{"compound": "Sr₂ZnIrO₆", "space_group": "I4/m", "method": "r2SCAN and HSE06", "wavenumber of the highest-lying longitudinal polar phonon [cm^-1]": 742}
{"compound": "Ba₂YWO₆", "space_group": "C2/m", "method": "r2SCAN+U and HSE06", "high-frequency relative permittivity": 4.53, "lattice contribution to the static dielectric constant": 25.1, "refractive index n": 2.13, "birefringence Δn": 0.088, "R (below Eg)": 0.130, "optical polarizability [Å³ per formula unit]": 19.3}
{"compound": "K2PtCl6-type Cs₂TcCl₆", "method": "r2SCAN+rVV10", "F_vib including zero-point energy at 50 K [meV atom⁻¹]": 27, "F_vib including zero-point energy at 100 K [meV atom⁻¹]": 21, "F_vib including zero-point energy at 200 K [meV atom⁻¹]": -4, "F_vib including zero-point energy at 298 K [meV atom⁻¹]": -39, "F_vib including zero-point energy at 600 K [meV atom⁻¹]": -191, "F_vib including zero-point energy at 1000 K [meV atom⁻¹]": -452}
{"compound": "Te₃SeO₈", "space_group": "P1̄", "system": "holes", "method": "HSE06 + spin-orbit coupling", "S at carrier concentration 1e+18 cm⁻³ and T = 600 K [uV/K]": 720, "S at carrier concentration 1e+19 cm⁻³ and T = 600 K [uV/K]": 522, "S at carrier concentration 1e+20 cm⁻³ and T = 600 K [uV/K]": 324, "S at carrier concentration 1e+21 cm⁻³ and T = 600 K [uV/K]": 131}
{"compound": "BaCa2Y6O12", "space_group": "P-6", "method": "r2SCAN", "maximum squared thickness-shear coupling factor [%]": 0.4, "highest transverse thin-film piezoelectric coefficient e31,f [C/m²]": 0.31, "energy harvesting figure of merit in the optimum orientation [GPa]": 0.51}
{"compound": "Ba₈In₆O₁₇", "space_group": "C2/m", "method": "HSE06", "high-frequency relative permittivity": 3.92, "refractive index n": 1.98, "birefringence Δn": 0.116, "R (below Eg)": 0.108, "optical polarizability [Å³ per formula unit]": 64.8}
{"compound": "RbSr(CO₃)F", "space_group": "P6̄m2", "method": "r2SCAN", "electron–LO-phonon coupling constant αe": 4.33, "electron-polaron binding energy Eb [meV]": 176, "effective mass of the electron polaron [mₑ]": 1.7, "dimensionless Fröhlich hole–phonon coupling constant": 9.68, "average ħω_LO [meV]": 38}
{"compound": "ScTaCo₂Sb₂", "space_group": "Pmn2₁", "method": "r2SCAN", "wavenumber of the highest-lying longitudinal polar phonon [cm^-1]": 310}
{"compound": "Li₂SiO₃", "space_group": "Cmc2₁", "system": "calculated at 300 K", "method": "r2SCAN", "50% thermal conductivity accumulation frequency [cm^-1]": 91, "90% thermal conductivity accumulation frequency [cm^-1]": 260}
{"compound": "cubic TaC", "method": "PBEsol + spin-orbit coupling", "Drude plasma frequency [eV]": 8.3, "Fermi velocity vF (rms) [×10⁶ m/s]": 0.96, "DOS at EF summed over both spin channels [per eV per atom]": 0.31, "electron-phonon coupling parameter λep": 0.77, "transport e-ph coupling strength (λtr)": 1.02, "phonon energy at 50% of the integrated transport EPC strength λtr [meV]": 16, "experimental value": "plasma energy = 7.9 eV (fit to optical phase data), electron–phonon coupling constant = 0.65 (rock salt, powder, by McMillan's formula, specific heat and Tc with McMillan formula)"}
{"compound": "high-temperature clinoenstatite (MgSiO₃)", "method": "r2SCAN", "high-frequency relative permittivity": 2.68, "lattice contribution to the static dielectric constant": 3.83, "refractive index n": 1.64, "birefringence Δn": 0.009, "R (below Eg)": 0.058, "optical polarizability [Å³ per formula unit]": 4.61, "experimental value": "MgSiO3 (Pbca): electronic permittivity = 2.76 (along a, 60 K, polarised infrared reflectance); MgSiO3 (clinoenstatite): refractive index = 1.654 (at 589 nm, single value for biaxial crystal); MgSiO3 (enstatite, Pbca): size of the birefringence = 0.009 (single crystal, at 589 nm, natural gem mineral)"}
{"compound": "Sr₃GeS₄", "space_group": "Pmn2₁", "system": "holes", "method": "HSE06 + spin-orbit coupling", "S at carrier concentration 1e+18 cm⁻³ and T = 900 K [uV/K]": 645, "S at carrier concentration 1e+19 cm⁻³ and T = 900 K [uV/K]": 447, "S at carrier concentration 1e+20 cm⁻³ and T = 900 K [uV/K]": 252, "S at carrier concentration 1e+21 cm⁻³ and T = 900 K [uV/K]": 88}
{"compound": "WMo", "space_group": "Cmmm", "method": "PBEsol + spin-orbit coupling", "resistivity temperature coefficient α at room temperature [% per K]": 0.38, "ρ(77 K) [uOhm cm]": 0.65, "8 nm wire resistivity at room temperature along the best of three axes [uOhm cm]": 15, "current-weighted electron mean free path at room temperature [nm]": 15, "τ_Drude (300 K) [fs]": 14, "electronic part of the thermal conductivity at room temperature derived from the electrical resistivity via the W–F law [W/(m·K)]": 130}
{"compound": "RhSeF", "space_group": "P3m1", "method": "r2SCAN", "refractive index for light polarized perpendicular to the c axis": 3.423, "index of refraction for c-polarized light": 2.158}
{"compound": "perovskite NaUO₃", "method": "r2SCAN+U", "rms vibrational amplitude of sodium along a single axis at T = 0 K [Å]": 0.070, "rms vibrational amplitude of uranium along a single axis at T = 0 K [Å]": 0.025, "rms vibrational amplitude of oxygen along a single axis at T = 0 K [Å]": 0.063}
{"compound": "MgCrSe₂", "space_group": "P4/mmm", "system": "calculated at 300 K", "method": "r2SCAN", "median phonon mean free path for heat conduction [nm]": 26, "median vg of heat-carrying phonons [km/s]": 2.5, "median phonon scattering time for heat-carrying modes [ps]": 10}
{"compound": "A15 Mo₃Ge", "space_group": "Pm3̄n", "method": "r2SCAN", "Tc assuming an effective Coulomb repulsion μ* of 0.10 [K]": 2.3, "Tc assuming an effective Coulomb repulsion μ* of 0.16 [K]": 0.57}
{"compound": "BaNb₄O₆", "space_group": "P4/mmm", "method": "r2SCAN", "ħω_p,a [eV]": 3.5, "ħω_p,c [eV]": 2.9}
{"compound": "Ca₃Mg₂Cu₂As₄", "space_group": "P3̄m1", "system": "holes", "method": "r2SCAN + spin-orbit coupling", "remark": "The undoped crystal's own electrons and holes change the coefficient by 10 μV/K or more up to 10¹⁸ per cm³ at 600 K and up to 10¹⁹ at 900 K, and the second set's often at heavier doping and lower temperature too. Those values hang on the gap, and on giving electrons and holes the same relaxation time. r2SCAN usually makes a gap too narrow. HSE06 gives these bands a gap of 0.87 eV", "maximum S²σ/τ at room temperature [×10¹⁰ W/(m K² s)]": 5.8, "maximum S²σ/τ at 600 K [×10¹⁰ W/(m K² s)]": 13, "maximum S²σ/τ at 900 K [×10¹⁰ W/(m K² s)]": 20}
{"compound": "quartz-type BAsO4", "space_group": "P3121", "system": "at 300 K", "method": "r2SCAN", "wavenumber below which modes carry 50% of the heat in a polycrystal with 100 nm grains [cm^-1]": 94, "wavenumber below which modes carry 90% of the heat in a polycrystal with 100 nm grains [cm^-1]": 206}
{"compound": "Cs₂Rb₃KI₆", "space_group": "C2/m", "method": "r2SCAN+rVV10", "rms vibrational amplitude of cesium along a single axis at T = 0 K [Å]": 0.053, "rms vibrational amplitude of rubidium along a single axis at T = 0 K [Å]": 0.060, "rms vibrational amplitude of potassium along a single axis at T = 0 K [Å]": 0.075, "rms vibrational amplitude of iodine along a single axis at T = 0 K [Å]": 0.055}
{"compound": "wurtz-stannite Ag₂CdSnS₄", "method": "r2SCAN", "(∂Eg/∂T)_V at room temperature [meV/K]": -0.10, "band gap ZPR at fixed lattice parameters [meV]": -69, "electron-phonon renormalization of the band gap at room temperature (fixed lattice) [meV]": -74}
{"compound": "Y3C4", "space_group": "P4/mnc", "method": "r2SCAN", "avg. on-site spring constant k of Y [N/m]": 165, "avg. on-site spring constant k of C [N/m]": 317}
{"compound": "BaSn₃Te₄", "space_group": "Cmmm", "system": "conduction electrons", "method": "r2SCAN + spin-orbit coupling", "remark": "The undoped crystal's own electrons and holes change the coefficient by 10 μV/K or more up to 10¹⁸ per cm³ at 600 K and up to 10¹⁹ at 900 K, and the second set's often at heavier doping and lower temperature too. Those values hang on the gap, and on giving electrons and holes the same relaxation time. r2SCAN usually makes a gap too narrow. HSE06 gives these bands a gap of 0.41 eV", "peak thermoelectric power factor per relaxation time at room temperature for a thermopower magnitude of 100 μV/K or more [×10¹⁰ W/(m K² s)]": 2.9, "peak thermoelectric power factor per relaxation time at 600 K for a thermopower magnitude of 100 μV/K or more [×10¹⁰ W/(m K² s)]": 47}